Calculated properties

compound, symmetry, case, theory, remark, result, experimental value
TiCu2Ga, Fm-3m, -, HSE06 hybrid DFT, -, density of states within about 0.2 eV of the Fermi energy 0.322 states/eV per atom; average electron speed at the Fermi level 6.530 10⁵ m/s, -
Ba2HgO2Br2, No. 12, -, DFT-LDA, doubtful: it includes the strain energy of another functional's geometry, ΔHf -2.3 eV atom⁻¹, -
VRh, No. 65, under uniaxial strain of -0.8% in the [001] direction, r2SCAN meta-GGA, -, cell length a 5.748 Å; b 6.706 Å; c 2.766 Å; D_calc 9.585 g cm⁻³; mean nearest-neighbor separation 2.483 Å; minimum first-shell distance around V 2.338 Å, -
Mg2Y3Zn, No. 164, -, r2SCAN meta-GGA, -, density of states within about 0.2 eV of the Fermi energy 1.031 states/eV per atom; isotropically averaged Drude plasma energy 3.579 eV; ab-plane unscreened plasma frequency 3.631 eV; unscreened plasma frequency along c 3.473 eV; direction-averaged ρλ 13.95 10⁻¹⁶ Ω m²; ρλ perpendicular to the c-axis 14.06 10⁻¹⁶ Ω m², -
zinc-blende InN, -, -, DFT-LDA, -, volume per atom 15 Å3/atom, InN (P63mc): volume 15.39 Å³/atom (diffraction)
SnGeSe4, No. 5, -, HSE06 hybrid DFT, -, calculated Eg 2.2 eV, -
LaLi2InO4, No. 164, -, r2SCAN+D3(BJ)-ATM, -, average electron effective mass 0.40 m_0, -
Li3Tl, No. 225, +0.5% (111) biaxial strain, WC, -, density of states within about 0.2 eV of the Fermi energy 0.393 states/eV per atom; average electron speed at the Fermi level 8.433 10⁵ m/s, -
AgIn2NiBiSb, No. 5, at a pressure of 2 GPa, r2SCAN meta-GGA, without LO-TO splitting, ω_max(Γ) 162 cm-1, -
Fr2BaCl4, No. 139, -, HSE06 hybrid DFT, -, calculated min. direct gap 5.625 eV, -
Ti3TaN2, Imm2, -, HSE06 hybrid DFT, -, calculated Eg 0.0 eV, -
Sn3GeO8, No. 115, -, N12, -, calculated Eg 1.2 eV, -
CaY2O4, No. 227, -, BEEF-vdW, -, calculated Eg 4.3 eV, -
HgZnCdSe3, No. 9, under uniaxial strain of +2% in the [010] direction, HSE06 hybrid DFT, -, cell length a 7.274 Å; b 13.02 Å; c 7.265 Å; D_calc 6.262 g cm⁻³; mean nearest-neighbor separation 2.541 Å; minimum first-shell distance around Zn 2.475 Å, -
rhombohedral Al4C3, R-3m, -, SCAN, -, calculated Eg 1.6 eV, "band gap 2.3 eV (single crystal, optical absorption)"
CsSrCl3, No. 127, -, DFT-LDA, doubtful: it includes the strain energy of another functional's geometry, ΔHf -2.5 eV atom⁻¹, -
TiIrPdCu, No. 216, -, HSE06 hybrid DFT, without LO-TO splitting, ω_max(Γ) 237 cm-1, -
In3GaN2As2, No. 8, "+1% (010) biaxial strain, out-of-plane dimension fixed", DFT (PBEsol), -, lowest ω_opt(Γ) (< 0 if imaginary) 45.56 cm-1, -
CuAl7, No. 2, -, HISS, -, calculated Eg 0.0 eV, -
ilmenite-type CaPbO3, -, -, r2SCAN meta-GGA, -, volume per atom 14 Å3/atom, -
Mg2Cd2ZnSe5, I-4m2, -, MVS, -, average electron effective mass 0.20 m_0, -
YZrIr2Al, No. 119, under uniaxial strain of -2.4% in the [001] direction, PET-OMat-S (machine-learned potential), -, lowest ω_opt(Γ) (< 0 if imaginary) 83.91 cm-1, -
PbGeSeTe, No. 160, -, revPBE0, -, calculated min. direct gap 1.352 eV, -
K2SrSnS4, No. 121, -4.5% (001) biaxial strain, r2SCAN+D3(BJ), -, "lowest ω_opt(Γ) (< 0 if imaginary) 80.19 cm-1; relative permittivity εr (electronic contribution, averaged over directions) 4.589; orientationally averaged refractive index in the long-wavelength limit 2.142; linear birefringence (e-ray index minus o-ray index) 0.070", -